DFT (PBEsol) gives hexagonal SnHgNi2 in P-6m2, no. 187 a length of lattice vector a of 5.258 Å, a c lattice constant of 8.442 Å, a D_calc of 10.76 g/cc and a ⟨dNN⟩ of 2.589 Å.
DFT (PBE) predicts that orthorhombic AgTa in Cmmm, no. 65 has a D_calc of 13.43 g/cc, a ⟨dNN⟩ of 2.760 Å, a length of lattice vector a of 3.195 Å, a unit-cell parameter b of 4.501 Å, a c lattice constant of 4.967 Å and an average nearest-neighbor distance at the 14-coordinate Ta site of 3.046 Å.
DFT (LDA) gives a 2D form of ordered GaTe0.5Se0.5 (+2% in-plane uniaxial strain perpendicular to the shortest lattice vector) a strain energy per atom of 2.654 meV atom⁻¹ and an in-plane uniaxial stress (+ tensile, − compressive) of 1.273 N/m.
DFT (LDA) gives orthorhombic SnWSe4 in Pmn2_1, no. 31 a DOS within ~0.4 eV of EF of 0.417 states/eV per atom.
MACE-MPA-0 (machine-learned potential) gives tetragonal MoGePt in I4mm, no. 107 (remark: doubtful: it relaxed to a cell whose proportions differ from the given one's by over 8%) a stiffness matrix element C11 of 193.0 GPa, a stiffness matrix element C12 of 155.8 GPa, a stiffness matrix element C13 of 144.7 GPa, a stiffness matrix element C33 of 189.1 GPa and a stiffness matrix element C44 of -27.56 GPa.
DFT (LDA) predicts that tetragonal Al2PdRu in P4/mmm, no. 123 (with the lattice vectors of RuNiAl2) has a ⟨dNN⟩ of 2.498 Å and an average nearest-neighbor distance at the 14-coordinate Pd site of 2.706 Å.
GW (G₀W₀@PBE) gives tetragonal scandium orthoniobate (ScNbO4) in P-4m2, no. 115 a computed energy band gap of 3.01 eV. In the lab, ScNbO4 (monoclinic wolframite-type, P2/c) shows a band gap of 4.8 eV (powder, UV-vis diffuse reflectance).
PET-OMat-S (machine-learned potential) gives cubic strontium titanium oxide (under biaxial strain of +4.5% in the (001) plane) an average volume per atom of 13.1 Å³/atom. In experiments on unstrained SrTiO3 (Pm-3m), the volume is 11.91 Å³/atom (diffraction).